Calculated properties

Q: What does HSE06+D3 give for SbNS2Cl6 [Immm, No. 71] (at 4 GPa)?
A: The computed electronic band gap is 2.36 eV.

Task: estimate the vdW-DF2 result for ordered Na2Li2Hf0.5Ti0.5O4 [P-1, No. 2].
Answer: computed electronic band gap 2.78 eV

Q: What does r2SCAN+rVV10 give for hcp Ru [P63/mmc]?
A: The computed electronic band gap is 0.00 eV.
As measured, it has a band gap of 0 eV (a metal, no gap).

Task: estimate the SCAN0 result for C4H10 [P21/c] (-2.4% biaxial strain in the (001) plane).
Answer: computed electronic band gap 9.51 eV

Q: What does HSE06 give for 4H-carborundum [P63mc, No. 186] (started as P63mc)?
A: The computed electronic band gap is 3.14 eV.
When it is measured, the band gap is 3.26 eV (4H polytype).

Q: What does TM give for Sn [Cmcm]?
A: The computed electronic band gap is 0.00 eV.
In experiments on Sn (α, Fd-3m), the band gap is 0.0 eV (0 K).

Task: estimate the Hartree-Fock result for ordered InHf0.5Zr0.5F5 [Cm, No. 8] (on the lattice of In2ZrTiF10).
Answer: computed electronic band gap 9.44 eV

Task: estimate the HSE06 result for Ba2Sr2Sb2O [I4/mmm, No. 139].
Answer: computed electronic band gap 1.12 eV

Task: estimate the HISS result for columbium.
Answer: computed electronic band gap 0.00 eV
As measured, it has a band gap of 0 eV (a metal, no gap).

Task: estimate the HISS result for Nb2V3Mo [R-3m, No. 166].
Answer: computed electronic band gap 0.00 eV

Task: estimate the HSE06 result for Ni2MnTaO6 [R3, No. 146].
Answer: computed electronic band gap 0.00 eV

Q: What does HSE06 give for SrAg2S2 [C2/c, No. 15]?
A: The computed electronic band gap is 1.84 eV.